DFT results

1. ordered Mg₀.₈Cd₀.₂S in I-4m2: HSE06 calculated Eg^dir 3.74 eV, calculated band gap including spin-orbit coupling 3.71 eV
2. Cu3PSe3S in Cm: HSE06 calculated Eg^dir 1.29 eV, calculated band gap including spin-orbit coupling 1.10 eV
3. Ta₃O₆N in Cm: HSE06 calculated Eg^dir 3.73 eV, calculated band gap including spin-orbit coupling 3.34 eV
4. Gd₃ONSe₂ in C2/m: HSE06 calculated Eg^dir 2.77 eV
5. Sr₆YGa(BO₃)₆ in R-3: r²SCANh calculated Eg^dir 6.44 eV, ρ_calc 4.42 g/cm3, formation energy with respect to competing phases -15 meV/atom
6. strontium pyrotantalate in Cmcm: HSE06 calculated Eg^dir 4.50 eV, calculated band gap including spin-orbit coupling 4.47 eV, ρ_calc 6.99 g/cm3, formation energy with respect to competing phases -21 meV/atom; vs experiment: band gap 4.5 eV, band gap 4.6 eV
7. Ca2HfO4 in Pbam: HSE06 calculated Eg^dir 5.48 eV
8. Ag2CdGeS4 in I-4: HSE06 calculated Eg^dir 1.94 eV, calculated band gap including spin-orbit coupling 1.93 eV; vs experiment: Ag2CdGeS4 (orthorhombic, Pna2_1, Pna21): band gap 2.32 eV
9. Tm₂MoO₆ (thulium molybdenum oxide) in C2/c: HSE06 (remark: 4f levels left out) calculated Eg^dir 3.29 eV
10. BaCrTeO6 in C2: HSE06 calculated Eg^dir 2.91 eV, ρ_calc 5.20 g/cm3, formation energy with respect to competing phases 11 meV/atom
11. SrSn₃Se₄ (strontium tin selenide) in R-3m: HSE06 calculated Eg^dir 0.45 eV, calculated band gap including spin-orbit coupling 0.39 eV
12. Ba₂Cu₂O₃ (barium copper oxide) in C2/m: r²SCANh calculated Eg^dir 3.31 eV, calculated band gap including spin-orbit coupling 3.09 eV, ρ_calc 5.06 g/cm3, formation energy with respect to competing phases 22 meV/atom
13. orthorhombic inverse perovskite Ca₃GeO in Pnma: HSE06 calculated Eg^dir 0.64 eV, calculated band gap including spin-orbit coupling 0.59 eV; vs experiment: Ca3GeO (Imma): optical gap 0.8 eV (from a Tauc plot for a direct gap, at room temperature, by diffuse reflectance, on a pressed powder), band gap 0.8 eV (powder, diffuse reflectance)
14. Tl₂Hg₃Se₄ (thallium mercury selenide) in C2/c: HSE06 calculated Eg^dir 1.95 eV, calculated band gap including spin-orbit coupling 1.78 eV; vs experiment: optical gap 1.57 eV (at an unstated temperature)
15. scheelite-type thorium germanate: HSE06 calculated Eg^dir 6.13 eV, ρ_calc 8.05 g/cm3, formation energy with respect to competing phases 18 meV/atom; vs experiment: density 8.05 g/cm³ (scheelite (α), X-ray density)
16. rubidium hexafluorohafnate in P-3m1: HSE06 calculated Eg^dir 9.55 eV
17. Ca₂ZnN₂ (calcium zinc nitride) in I4/mmm: HSE06 calculated Eg^dir 1.95 eV, ρ_calc 3.59 g/cm3, formation energy with respect to competing phases -97 meV/atom; vs experiment: smallest direct gap 1.9 eV (crystalline Ca2ZnN2, powder)
18. InGa2P3 in Cc: HSE06 calculated Eg^dir 2.18 eV
19. Ca₇TaSi₄O₁₇F in Pc: HSE06 calculated Eg^dir 6.36 eV
20. copper bismuth oxide in P4/ncc: r2SCAN calculated Eg^dir 1.42 eV, calculated band gap including spin-orbit coupling 1.28 eV; vs experiment: band gap 1.72 eV (JCPDS 84-1969 phase, powder, UV-vis diffuse reflectance)
21. lithium gadolinium tetraphosphate in C2/c: HSE06 calculated Eg^dir 8.10 eV
22. ordered Ba₀.₅Sr₀.₅O in R-3m: HSE06 calculated Eg^dir 4.00 eV
23. beta-beryllium oxide: HSE06 calculated Eg^dir 9.18 eV; vs experiment: BeO (P63mc): band gap 10.6 eV
24. Pr₃AsS₅Cl₂ in Cc: HSE06 (remark: 4f levels left out) calculated Eg^dir 3.13 eV, calculated band gap including spin-orbit coupling 3.11 eV
25. ordered AlSb₀.₅P₀.₅ in I-42d: HSE06+D3 calculated Eg^dir 1.74 eV, calculated band gap including spin-orbit coupling 1.64 eV, ρ_calc 3.64 g/cm3, formation energy with respect to competing phases 32 meV/atom
26. thallium bismuth telluride in R-3m: HSE06 calculated Eg^dir 0.67 eV, calculated band gap including spin-orbit coupling 0.00 eV
27. ordered Zr₀.₇₅Ti₀.₂₅O₂ in P-1: HSE06 calculated Eg^dir 4.83 eV, calculated band gap including spin-orbit coupling 4.78 eV, ρ_calc 5.49 g/cm3, formation energy with respect to competing phases 29 meV/atom
28. HgIn2O4 in Fd-3m: HSE06 calculated Eg^dir 1.72 eV
29. AgIn₂SbTe₂ in I-4m2: HSE06+D3 calculated Eg^dir 0.63 eV, calculated band gap including spin-orbit coupling 0.39 eV, ρ_calc 6.04 g/cm3, formation energy with respect to competing phases 26 meV/atom
30. ordered Mg₀.₂Hg₀.₈Te in I-4m2: HSE06 calculated Eg^dir 0.49 eV, calculated band gap including spin-orbit coupling 0.20 eV
31. CuNiMnO₄ (copper nickel manganese oxide) in P4₁22: r²SCAN+U calculated Eg^dir 0.58 eV
32. ordered Mg₀.₂Zn₀.₈Te in I-4m2: HSE06 calculated Eg^dir 2.41 eV, calculated band gap including spin-orbit coupling 2.11 eV